Simulation summary

Calculations on Mo2S2SeTe (P21/m) with DFT-PBEsol yield a calculated density of 6.092 g cm⁻³, an average nearest-neighbor distance of 2.476 Å, a unit-cell parameter a of 6.550 Å, a lattice constant b of 3.177 Å, a unit-cell parameter c of 12.12 Å and a conventional unit cell angle β of 90.00 degrees. With HSE06+D3, we obtain for C4H9NS3 (P212121) a calculated density of 1.348 g cm⁻³, an average nearest-neighbor distance of 1.200 Å, a unit-cell parameter a of 6.093 Å, a lattice constant b of 8.097 Å, a unit-cell parameter c of 16.71 Å and a mean first-shell distance ⟨R⟩ for the S site of 1.555 Å. With DFT-r2SCAN, we obtain for PbZn2SeTe2 (P3m1) a calculated density of 5.947 g cm⁻³, an average nearest-neighbor distance of 2.666 Å, a unit-cell parameter a of 4.244 Å, a unit-cell parameter c of 12.03 Å and an average Zn-site bond length (4 nearest neighbors) of 2.604 Å. Calculations on Fe3Ni (Pm-3n) with DFT-PBEsol yield a calculated density of 8.371 g cm⁻³, an average nearest-neighbor distance of 2.305 Å, a unit-cell parameter a of 4.477 Å and an average Fe-site bond length (14 nearest neighbors) of 2.602 Å. With DFT-r2SCAN, we obtain for NaYCo4O8 (F-43m) (-1% biaxial strain in the (001) plane) a calculated density of 5.418 g cm⁻³, an average nearest-neighbor distance of 1.949 Å, a shortest Y–neighbor distance in the first coordination shell of 2.098 Å, a maximum first-shell bond length around yttrium of 2.098 Å and an ε⊥ (normal to the (001) plane) of 1.592 %. With DFT-HSE06, we obtain for Zr4Rh4SbAs3 (P-43m) (-0.75% uniaxial strain along [001]) a calculated density of 8.223 g cm⁻³, an average nearest-neighbor distance of 2.630 Å, a shortest Sb–neighbor distance in the first coordination shell of 2.673 Å, a maximum first-shell bond length around antimony of 2.673 Å and a mean lateral strain ε_lat of 0.258 %. Calculations on ordered GaSe0.75S0.25 (P3m1) with r2SCAN+D3(BJ) (remark: doubtful) yield a calculated density of 4.794 g cm⁻³. Calculations on Sn2Sc2Te5 (P-3m1) with r2SCAN+rVV10 yield a calculated density of 5.707 g cm⁻³, an average nearest-neighbor distance of 3.001 Å, a unit-cell parameter a of 4.288 Å, a unit-cell parameter c of 17.64 Å and an average Sc-site bond length (6 nearest neighbors) of 2.979 Å. In experiments on B2O3 (P3121), the density is 2.56 g/cm³ (B2O3-I (hexagonal)) and a = 4.336, c = 8.34 Å. Calculations on α-B2O3 (P3121) (started as P31) with DFT-r2SCAN yield a calculated density of 2.537 g cm⁻³, an average nearest-neighbor distance of 1.368 Å, a unit-cell parameter a of 4.347 Å, a unit-cell parameter c of 8.356 Å and a closest interatomic contact involving boron of 1.366 Å. Calculations on CrMn3 (Pm-3m) with DFT-PBEsol yield a calculated density of 8.498 g cm⁻³, an average nearest-neighbor distance of 2.465 Å, a unit-cell parameter a of 3.486 Å and an average Mn-site bond length (12 nearest neighbors) of 2.465 Å. With DFT-HSE06, we obtain for Cu2B2SSe3 (C2) (C2 order with 42% unlike pairs) a calculated density of 5.345 g cm⁻³, an average nearest-neighbor distance of 2.094 Å, a unit-cell parameter a of 7.431 Å, a lattice constant b of 9.401 Å, a unit-cell parameter c of 7.431 Å and a conventional unit cell angle β of 91.10 degrees. With r2SCAN+rVV10, we obtain for B2NAs (P3m1) a calculated density of 3.826 g cm⁻³, an average nearest-neighbor distance of 1.893 Å, a unit-cell parameter a of 2.574 Å, a unit-cell parameter c of 25.09 Å and a mean first-shell distance ⟨R⟩ for the As site of 2.374 Å. With DFT-r2SCAN, we obtain for Ti5Ir (Cmmm) a calculated density of 7.478 g cm⁻³, an average nearest-neighbor distance of 2.697 Å, a unit-cell parameter a of 4.520 Å, a lattice constant b of 9.360 Å, a unit-cell parameter c of 4.530 Å and a closest interatomic contact involving iridium of 2.684 Å. Experiment gives Zr2AlC (P63/mmc) a density of 5.3 g/cm³ (theoretical density from lattice parameters) and a = 3.324, c = 14.571 Å (polycrystal, XRD). Calculations on Zr2AlC MAX phase (P63/mmc) with DFT-r2SCAN yield a calculated density of 5.286 g cm⁻³, an average nearest-neighbor distance of 2.486 Å, a unit-cell parameter a of 3.319 Å, a unit-cell parameter c of 14.58 Å and an average Al-site bond length (6 nearest neighbors) of 3.056 Å. With DFT-r2SCAN, we obtain for RbIF6 (R-3m) a calculated density of 3.699 g cm⁻³, an average nearest-neighbor distance of 2.140 Å, a unit-cell parameter a of 5.657 Å, a unit-cell parameter c of 15.86 Å and an average Rb-site bond length (12 nearest neighbors) of 3.188 Å. With DFT-r2SCAN, we obtain for Ni2PbGa2 (P63/mmc) a calculated density of 9.325 g cm⁻³, an average nearest-neighbor distance of 2.484 Å, a unit-cell parameter a of 3.908 Å, a unit-cell parameter c of 12.49 Å and an average Ni-site bond length (8 nearest neighbors) of 2.577 Å. With DFT-PBEsol, we obtain for Ge3Sn3S4Se2 (C2/m) a calculated density of 5.380 g cm⁻³, an average nearest-neighbor distance of 2.738 Å, a unit-cell parameter a of 17.37 Å, a lattice constant b of 3.958 Å, a unit-cell parameter c of 7.959 Å and a conventional unit cell angle β of 104.0 degrees. With DFT-r2SCAN, we obtain for Ir3Te2 (R32) (remark: doubtful) a calculated density of 13.76 g cm⁻³. With DFT-r2SCAN, we obtain for Ir3Ni2GeSi4 (Amm2) a calculated density of 10.38 g cm⁻³, an average nearest-neighbor distance of 2.408 Å, a unit-cell parameter a of 2.783 Å, a lattice constant b of 3.646 Å, a unit-cell parameter c of 27.70 Å and an average Ir-site bond length (14 nearest neighbors) of 2.959 Å. Calculations on Ca2PdAu3Ga2 (P3m1) with DFT-r2SCAN yield a calculated density of 9.430 g cm⁻³, an average nearest-neighbor distance of 2.758 Å, a unit-cell parameter a of 4.467 Å, a unit-cell parameter c of 9.342 Å and an average Ga-site bond length (6 nearest neighbors) of 2.684 Å. With DFT-r2SCAN, we obtain for ordered PbGe0.8Sn0.2 (Imm2) a calculated density of 7.257 g cm⁻³, an average nearest-neighbor distance of 2.744 Å, a unit-cell parameter a of 4.410 Å, a lattice constant b of 4.494 Å, a unit-cell parameter c of 33.37 Å and an average Pb-site bond length (4 nearest neighbors) of 2.898 Å. With DFT-HSE06, we obtain for Sr2AsF (R-3m) a calculated density of 4.239 g cm⁻³, an average nearest-neighbor distance of 2.977 Å, a unit-cell parameter a of 4.405 Å, a unit-cell parameter c of 18.83 Å and an average F-site bond length (6 nearest neighbors) of 2.965 Å. Calculations on Fe7Co (Pmmm) with DFT-r2SCAN yield a calculated density of 8.046 g cm⁻³, an average nearest-neighbor distance of 2.456 Å, a unit-cell parameter a of 2.849 Å, a lattice constant b of 4.034 Å, a unit-cell parameter c of 8.078 Å and an average Co-site bond length (8 nearest neighbors) of 2.456 Å. Calculations on Mn2IrCo2CuAl2 (I222) with DFT-PBEsol yield a calculated density of 9.228 g cm⁻³, an average nearest-neighbor distance of 2.483 Å, a unit-cell parameter a of 5.752 Å, a lattice constant b of 5.803 Å and a unit-cell parameter c of 11.59 Å. In the lab, unstrained ErP (Fm-3m) shows a density of 7.472 g/cm³ (X-ray). Calculations on rocksalt ErP (+3.6% biaxial strain in the (110) plane) with DFT-PBEsol (remark: not the ground state) yield a calculated density of 7.333 g cm⁻³, an average nearest-neighbor distance of 2.795 Å, a shortest Er–neighbor distance in the first coordination shell of 2.795 Å, a maximum first-shell bond length around erbium of 2.878 Å and an ε⊥ (normal to the (110) plane) of -2.407 %. With DFT-PBEsol, we obtain for Sc2Co3Fe (P63/mmc) a calculated density of 6.774 g cm⁻³, an average nearest-neighbor distance of 2.521 Å, a unit-cell parameter a of 4.862 Å, a unit-cell parameter c of 7.726 Å and an average Co-site bond length (6 nearest neighbors) of 2.422 Å. Calculations on Y4AsP2Sb (P2/m) with DFT-r2SCAN yield a calculated density of 5.096 g cm⁻³ and an average nearest-neighbor distance of 2.882 Å. Calculations on W2Ta3C5 (R-3m) with DFT-r2SCAN yield a calculated density of 14.85 g cm⁻³, an average nearest-neighbor distance of 2.202 Å, a unit-cell parameter a of 3.131 Å, a unit-cell parameter c of 38.36 Å and an average Ta-site bond length (6 nearest neighbors) of 2.227 Å. Calculations on MnBSbO (Pmc21) with DFT-PBEsol yield a calculated density of 5.373 g cm⁻³, an average nearest-neighbor distance of 1.914 Å, a unit-cell parameter a of 3.204 Å, a lattice constant b of 8.944 Å, a unit-cell parameter c of 4.390 Å and an average Sb-site bond length (5 nearest neighbors) of 2.559 Å. Calculations on TaMo2S3Se3 (Cm) with r2SCAN+rVV10 yield a calculated density of 6.399 g cm⁻³, an average nearest-neighbor distance of 2.441 Å, a unit-cell parameter a of 13.73 Å, a lattice constant b of 3.326 Å, a unit-cell parameter c of 8.649 Å and a conventional unit cell angle β of 112.0 degrees. With DFT-PBEsol, we obtain for Mg4NiRhPd2Sb4 (I222) a calculated density of 6.851 g cm⁻³, an average nearest-neighbor distance of 2.677 Å, a unit-cell parameter a of 6.103 Å, a lattice constant b of 6.132 Å, a unit-cell parameter c of 12.42 Å and an average Pd-site bond length (12 nearest neighbors) of 2.854 Å. In experiments on unstrained BeS (ZnS type, F-43m), the density is 2.36 g/cm³. With DFT-HSE06, we obtain for zincblende BeS (F-43m) (+2% biaxial strain in the (001) plane) a calculated density of 2.334 g cm⁻³, an average nearest-neighbor distance of 2.118 Å, a shortest S–neighbor distance in the first coordination shell of 2.118 Å, a maximum first-shell bond length around sulfur of 2.118 Å and an ε⊥ (normal to the (001) plane) of -1.564 %.